Computed values

| formula | space group | system | functional | remark | result | lab value |
|---|---|---|---|---|---|---|
| Ba<sub>4</sub>Al<sub>2</sub>Ge<sub>2</sub>AsP | Pm | - | DFT (PBEsol) | doubtful | R(589 nm) 40.84 %; refractive index at a wavelength of 589 nm 3.229; extinction coefficient κ (λ = 589 nm) 1.987; refractive index at a wavelength of 193 nm 1.145 | - |
| Y<sub>3</sub>Ir | Cmcm | pressure: 8 GPa | r2SCAN meta-GGA | - | a-axis lattice constant 3.829 Å; unit-cell parameter b 11.58 Å; c-axis lattice parameter 8.771 Å; density ρ 7.839 g/cc; average nearest-neighbor distance 2.832 Å; minimum distance from Y to its nearest neighbors 2.822 Å | - |
| Ag<sub>12</sub>In<sub>3</sub>Bi | Im-3m | - | PET-OMAD-S (machine-learned potential) | without LO-TO splitting | ω<sub>max</sub>(Γ) 148 1/cm | - |
| HfTi<sub>3</sub>Ge<sub>4</sub> | Pmmm | under +3.38% shear between [100] and [010] | DFT (PBEsol) | - | density of states N(E) averaged over approximately E<sub>F</sub> ± 0.2 eV 0.555 states/eV per atom; energy difference ΔE with respect to the unstrained lattice 2.216 meV per atom; shear stress σ<sub>s</sub> 1.277 GPa | - |
| YNiSb | F-43m | - | AM05+U | - | V/N 20 Å³/atom | volume = 20.96 Å³/atom (diffraction) |
| alpha-Li<sub>3</sub>N | - | +1% biaxial strain parallel to (0001) | GW (G₀W₀@PBE) | - | calculated minimum direct band gap 1.981 eV | - |
| Ag<sub>3</sub>Cu<sub>3</sub>Pt | Cmcm | +1% biaxial strain parallel to (100) | PET-OMat-S (machine-learned potential) | - | energy difference ΔE with respect to the unstrained lattice 1.111 meV per atom; average of the two in-plane principal stresses (tension taken as positive) 1.184 GPa | - |
| ScRuZn<sub>5</sub> | P4/mmm | +2.4% biaxial strain parallel to (001) | MS-PBEl | - | density of states N(E) averaged over approximately E<sub>F</sub> ± 0.2 eV 0.600 states/eV per atom | - |
| LaIr<sub>2</sub>AsSi | I4mm | - | LAK | - | density of states N(E) averaged over approximately E<sub>F</sub> ± 0.2 eV 0.348 states/eV per atom | - |
| YScAlIn3Te6 | P1 | - | r2SCAN meta-GGA | - | hole conductivity effective mass (directional harmonic mean) 0.553 m0; total energy with respect to the C2 configuration with 40% unlike-atom pairs 5.947 meV per atom | - |
| Ti<sub>2</sub>NbRuN<sub>4</sub> | P-6m2 | - | DFT-LDA | doubtful: it includes the strain energy of another functional's geometry | formation energy per atom -1.2 eV/atom | - |
| Mg<sub>5</sub>CoS<sub>6</sub> | C2/m | - | optB88-vdW | - | net magnetization 0.2 Bohr magnetons per atom | - |
| CrCu<sub>5</sub> | C2/m | - | PBEsol+DMFT | - | largest persistent d-electron local moment in the paramagnet 3.998 Bohr magnetons; maximum instantaneous local moment of a d shell 4.129 Bohr magnetons | - |
| α-BiF<sub>3</sub> | - | - | GLLB-SC | - | calculated band gap 7.9 eV | - |
| TiAlO₃ | R3m | - | DFT-LDA | - | net magnetization 0.2 Bohr magnetons per atom | - |
| Nb7Cr | I4/mmm | - | HSE12s | - | V/N 17 Å³/atom | - |